- PtSe2, sheet, +2.4% uniaxial strain in its plane, at right angles to a shortest lattice vector, other dimensions held: DFT-PBE electron affinity 4.4 eV
- Al₃InP₂As₂ in P3m1, on the lattice of GaAl3P2As2: r²SCAN+D3(BJ) hole mass (harmonic mean over directions) 0.315 m_e
- HfTiC₂ in P3m1: SevenNet-l3i5 (machine-learned potential) formation energy -0.7 eV/atom
- SnGe₃ in P6₃mc, -0.5% biaxial strain in the (0001) plane: r²SCANh (remark: doubtful: the step to a band edge, which was taken from another method's bands, may not hold here) calculated band gap 0.0 eV
- Al2GeO5 in Pnma: DFT-PBE (remark: doubtful) hole mass (harmonic mean over directions) 3.526 m_e
- rock-salt ZnO in Fm-3m: DFT-PBEsol volume 10 Å³/atom [experiment: ZnO (P63mc): volume 11.90 Å³/atom (298 K, diffraction)]
- Hg₃S₂Se in I-4m2: PBE+D3(BJ) (remark: doubtful) elastic constant C44 18.09 GPa, Poisson's ratio (Hill average) 0.396, longitudinal speed of sound in a polycrystal 3.034 km/s, transverse speed of sound in a polycrystal 1.257 km/s, elastic Debye temperature 140.6 K
- Ga₃InN₄ in Cm, +0.5% biaxial strain in the (100) plane: CHGNet 0.3.0 (machine-learned potential) energy relative to the unstrained cell 0.452 meV/atom, mean in-plane stress, positive in tension 1.188 GPa